With DFT (LDA), we obtain for the (001) surface of La8Al2Ge in C2/m (6.7 Å film) (remark: doubtful: it includes the strain energy of another functional's geometry) a surface energy per unit area of 0.93 J m⁻².
With r2SCAN+SOC, we obtain for the (100) face of SnRh2Ti in No. 139 (6.1 Å thick layer) (remark: doubtful: it includes the strain energy of another functional's geometry) a surface energy per unit area of 2.02 J m⁻².
With DFT (LDA), we obtain for a sulfur-for-chlorine substitution (S_Cl) in a sheet of TeAsCl (1-in-12 replacement) a calculated largest energy gap near the Fermi level of 1.595 eV and a calculated gap between the highest occupied and lowest unoccupied levels of 0.000 eV.
Calculations on In substituting for Al in HfRhAl in Pnma (1 in 8) with optPBE-vdW (remark: doubtful: it includes the strain energy of another functional's geometry) yield a substitution energy of 1.17 eV.
With DFT (LDA), we obtain for a tin-for-indium substitution (Sn_In) (site 2 of 6) in In6NP3As2 in No. 6 (1-in-12 replacement) (remark: doubtful: it includes the strain energy of another functional's geometry) a substitution energy of 0.28 eV.
Calculations on a neutral thallium vacancy (V_Tl) in Tl2ScLiF6 in No. 225 (40-atom simulation cell) with hybrid DFT (HSE06) yield a calculated largest energy gap near the Fermi level of 5.473 eV, a calculated gap between the highest occupied and lowest unoccupied levels of 0.000 eV and a highest spin moment of any atom of 0.114 μ_B.
With DFT (r2SCAN), we obtain for S substituting for O in BaAuO2 in P63/mmc (1 in 16) a unit-cell parameter a of 4.259 Å, a c-axis length of 12.19 Å, a mean separation between the doped site and its nearest neighbour (NN) of 2.165 Å and a relative change in mean atomic volume of 2.936 %.
Calculations on a sulfur-for-iodine substitution (S_I) in beta-CuI in No. 164 (1-in-18 replacement) with TASK yield a calculated largest energy gap near the Fermi level of 2.769 eV and a calculated gap between the highest occupied and lowest unoccupied levels of 0.000 eV. Measurements on undoped CuI (F-43m) find a band gap of 2.95 eV.
With hybrid DFT (HSE06), we obtain for AuPtMg2Ba in No. 107 an electronic DOS in a window of about ±0.2 eV centered on the Fermi energy of 0.363 states/eV per atom.
Calculations on a rhodium-for-magnesium substitution (Rh_Mg) in chalcopyrite MgSiAs2 in No. 122 (1-in-16 replacement) with hybrid DFT (HSE06) (remark: doubtful) yield a calculated largest energy gap near the Fermi level of 0.831 eV and a calculated gap between the highest occupied and lowest unoccupied levels of 0.831 eV. Experiment gives undoped MgSiAs2 (I-42d) a band gap of 1.83 eV.
With DFT (r2SCAN), we obtain for AlW3 in No. 223 a unit-cell parameter a of 4.977 Å.
Calculations on the (100) face of VTiC in No. 119 (8.2 Å thick layer) with MACE-MPA-0 (machine-learned potential) yield a surface energy per unit area of 2.19 J m⁻².
With hybrid DFT (HSE06), we obtain for Fe3N2 in No. 62 (remark: doubtful: it includes the strain energy of another functional's geometry) a heat of formation of 0.21 eV per atom.
Calculations on Ta11TiSn2Pb2 in C2 with hybrid DFT (HSE06) (remark: doubtful: it includes the strain energy of another functional's geometry) yield a heat of formation of -0.01 eV per atom.
Calculations on ordered NbSe0.25S1.75 in No. 156 with r2SCAN-L (remark: doubtful: it includes the strain energy of another functional's geometry) yield an energy relative to the composition-weighted average of NbSe2 and NbS2 in their P-3m1 forms of 0.209 meV atom⁻¹.
Calculations on a silver-for-platinum substitution (Ag_Pt) (site 2 of 3) in Pt3Sr in No. 12 (1-in-27 replacement) with DFT (r2SCAN) yield an electronic DOS in a window of about ±0.4 eV centered on the Fermi energy of 0.529 states/eV per atom.